(Zn, Si) co-doped layered hexagonal GaN with 8.33% Zn and 8.33% Si on the cation sites, layers held flat, epitaxially strained to the (0001) plane of the wurtzite phase at -2% biaxial strain, single Ga40Zn4Si4N48 SQS / DFT-LDA (remark: not checked against measurements) / lattice constant a 3.075 Å / lattice constant c 5.309 Å
(Ca, Hf) co-doped layered hexagonal GaN with 8.33% Ca and 8.33% Hf on the cation sites, layers held flat, epitaxially strained to the (0001) plane of the wurtzite phase at -2% biaxial strain, single Ga40Ca4Hf4N48 SQS / DFT (r2SCAN) (remark: not checked against measurements) / lattice constant a 3.204 Å / lattice constant c 5.396 Å
CdS in F-43m / DFT (PBEsol) / lattice constant a 5.825 Å; vs measured: a = 5.832 Å (X-ray diffraction)
perovskite BaTiO3:Nd,Al (1 Nd_Ba + 1 Al_Ti per 8 f.u.), single quasirandom supercell, fully relaxed at zero pressure, R3m phase, pseudocubic lattice parameters a ≤ b ≤ c / DFT (PBEsol) (remark: not checked against measurements) / lattice constant a 3.956 Å / lattice constant b 3.956 Å / lattice constant c 3.956 Å / volume per formula unit 61.89 Å³ / mean bond angle at the anions that join octahedra 174.1 degrees / largest deviation of a cell angle from 90° 0.1 degrees
TaAl3 in I4/mmm, D0₂₂ structure, at a hydrostatic pressure of 4 GPa / DFT (PBEsol) / lattice constant a 3.796 Å / lattice constant c 8.424 Å
(Zn, Hf) co-doped layered hexagonal GaN with 8.33% Zn and 8.33% Hf on the cation sites, layers held flat, epitaxially strained to the (0001) plane of the wurtzite phase at +2% biaxial strain, single Ga40Zn4Hf4N48 SQS / DFT (PBEsol) (remark: not checked against measurements) / lattice constant a 3.288 Å / lattice constant c 4.853 Å
(Zn, Ti) co-doped layered hexagonal AlN with 16.7% Zn and 16.7% Ti on the cation sites, layers held flat, epitaxially strained to the (0001) plane of the wurtzite phase at +1% biaxial strain, single Al32Zn8Ti8N48 SQS / DFT (r2SCAN) (remark: not checked against measurements) / lattice constant a 3.200 Å / lattice constant c 4.472 Å
(Ca, Hf) co-doped layered hexagonal Al0.67Sc0.33N with 4.17% Ca and 4.17% Hf on the cation sites, layers held flat, zero stress, one Al28Sc16Hf2Ca2N48 special quasirandom structure (SQS) / r2SCAN+rVV10 (remark: not checked against measurements) / lattice constant a 3.480 Å / lattice constant c 4.330 Å
(Zn, Hf) co-doped layered hexagonal AlN with 16.7% Zn and 16.7% Hf on the cation sites, layers held flat, epitaxially strained to the (0001) plane of the wurtzite phase at +2% biaxial strain, single Al32Zn8Hf8N48 SQS / DFT (r2SCAN) (remark: not checked against measurements) / lattice constant a 3.283 Å / lattice constant c 4.512 Å
zinc blende GaN with Be on 12.5% of the cation sites and Ti on 12.5% of the cation sites, stress-free, one quasi-random Ga36Be6Ti6N48 cell / DFT (PBEsol) (remark: not checked against measurements) / lattice constant a 4.446 Å
C-substituted o-HfO2 (Pca2₁, polar) with C on 3.12% of anion sites and compensating vacancies on 3.12% of O sites, Hf32C2O60 supercell, zero stress / r2SCAN+rVV10 (remark: not checked against measurements) / lattice constant a 5.225 Å / lattice constant b 4.987 Å / lattice constant c 5.076 Å
Zn and W co-doped wurtzite GaN (37.5% and 12.5% of cation sites, respectively), zero stress, one Ga24Zn18W6N48 special quasirandom structure (SQS) / hybrid DFT (HSE06) (remark: not checked against measurements) / lattice constant a 3.264 Å / lattice constant c 5.258 Å
zinc blende GaN with Li on 8.33% of the cation sites and Hf on 16.7% of the cation sites, stress-free, one quasi-random Ga36Hf8Li4N48 cell / DFT (r2SCAN) (remark: not checked against measurements) / lattice constant a 4.583 Å
rock salt Al0.67Sc0.33N with Si on 2.08% of the cation sites and C on 2.08% of the anion sites, stress-free, one quasi-random Al31Sc16SiCN47 cell / DFT-LDA (remark: not checked against measurements) / lattice constant a 4.177 Å
polar orthorhombic (Pca21) ZrO2 with Al on 6.25% of the cation sites and H on 3.12% of the anion sites, zero stress, one Zr30Al2O62H2 special quasirandom structure (SQS) / hybrid DFT (HSE06) (remark: not checked against measurements) / lattice constant a 5.267 Å / lattice constant b 5.029 Å / lattice constant c 5.045 Å
(Sr, Ge)-codoped AlN in the rocksalt structure (8.33% and 8.33% of cation sites, respectively), zero stress, one Al40Sr4Ge4N48 special quasirandom structure (SQS) / r2SCAN+rVV10 (remark: not checked against measurements) / lattice constant a 4.179 Å
polar orthorhombic (Pca21) Hf0.5Zr0.5O2 with Ti on 12.5% of the cation sites, (111) film at -2% biaxial strain, one quasi-random Hf14Zr14Ti4O64 cell / DFT (r2SCAN) (remark: not checked against measurements) / lattice constant a 5.203 Å / lattice constant b 4.974 Å / lattice constant c 5.019 Å
(Mg, Si) co-doped layered hexagonal AlN with 8.33% Mg and 8.33% Si on the cation sites, layers held flat, epitaxially strained to the (0001) plane of the wurtzite phase at 0% biaxial strain, single Al40Mg4Si4N48 SQS / DFT (r2SCAN) (remark: not checked against measurements) / lattice constant a 3.113 Å / lattice constant c 4.422 Å
rock salt AlN with Be on 8.33% of the cation sites and Sn on 8.33% of the cation sites, stress-free, one quasi-random Al40Be4Sn4N48 cell / DFT (PBEsol) (remark: not checked against measurements) / lattice constant a 4.094 Å
zinc blende BeO doped with 50% Zn on the cation sites, zero stress, one Be24Zn24O48 special quasirandom structure (SQS) / DFT (PBEsol) (remark: not checked against measurements) / lattice constant a 4.170 Å
zinc blende AlN with Mg on 25% of the cation sites and V on 12.5% of the cation sites, stress-free, one quasi-random Al30Mg12V6N48 cell / DFT (PBEsol) (remark: not checked against measurements) / lattice constant a 4.465 Å
polar Pca2₁ ZrO2 with cation-site fractions of 6.25% Ca and 12.5% Nb, zero stress, one Zr26Nb4Ca2O64 special quasirandom structure (SQS) / r2SCAN+rVV10 (remark: not checked against measurements) / lattice constant a 5.268 Å / lattice constant b 5.052 Å / lattice constant c 5.096 Å
zinc blende Al0.75Sc0.25N with Mg on 8.33% of the cation sites and Si on 8.33% of the cation sites, stress-free, one quasi-random Al28Sc12Si4Mg4N48 cell / DFT (PBEsol) (remark: not checked against measurements) / lattice constant a 4.503 Å
wurtzite ZnO with Ga on 12.5% of the cation sites and compensating vacancies on 6.25% of the cation sites, stress-free, one quasi-random Zn39Ga6O48 cell / DFT-LDA / lattice constant a 3.192 Å / lattice constant c 5.119 Å
(Zn, Ti) co-doped layered hexagonal AlN with 8.33% Zn and 8.33% Ti on the cation sites, layers held flat, epitaxially strained to the (0001) plane of the wurtzite phase at -1% biaxial strain, single Al40Zn4Ti4N48 SQS / DFT-LDA (remark: not checked against measurements) / lattice constant a 3.088 Å / lattice constant c 4.464 Å
zinc blende BeO with Mg on 16.7% of the cation sites, stress-free, one quasi-random Be40Mg8O48 cell / DFT-LDA (remark: not checked against measurements) / lattice constant a 3.888 Å
polar Pca2₁ Hf0.5Zr0.5O2 with cation-site fractions of 6.25% Si and 6.25% Ce, zero stress, one Hf14Zr14Si2Ce2O64 special quasirandom structure (SQS) / DFT-LDA (remark: not checked against measurements) / lattice constant a 5.229 Å / lattice constant b 5.016 Å / lattice constant c 5.024 Å
polar orthorhombic (Pca21) ZrO2 with Ca on 3.12% of the cation sites and W on 3.12% of the cation sites, stress-free, one quasi-random Zr30CaWO64 cell / DFT (PBEsol) (remark: not checked against measurements) / lattice constant a 5.260 Å / lattice constant b 5.054 Å / lattice constant c 5.077 Å
sphalerite-type GaN with Sr and Ti occupying 16.7% and 16.7% of the cation sublattice, respectively, zero stress, one Ga32Sr8Ti8N48 special quasirandom structure (SQS) / DFT-LDA (remark: not checked against measurements) / lattice constant a 4.627 Å
h-BN-like AlN with 6.25% Hf and 2.08% compensating vacancies on the cation sublattice, constrained to be planar, epitaxially strained to the (0001) plane of the wurtzite phase at +2% biaxial strain, single Al44Hf3N48 SQS / DFT (r2SCAN) (remark: not checked against measurements) / lattice constant a 3.205 Å / lattice constant c 4.385 Å
wurtzite GaN with Cr on 16.7% of the cation sites, stress-free, one quasi-random Ga40Cr8N48 cell / DFT-LDA (remark: not checked against measurements) / lattice constant a 3.157 Å / lattice constant c 5.129 Å
(Mg, Zr)-codoped Al0.75Sc0.25N in the rocksalt structure (2.08% and 2.08% of cation sites, respectively), zero stress, one Al34Sc12ZrMgN48 special quasirandom structure (SQS) / DFT-LDA (remark: not checked against measurements) / lattice constant a 4.157 Å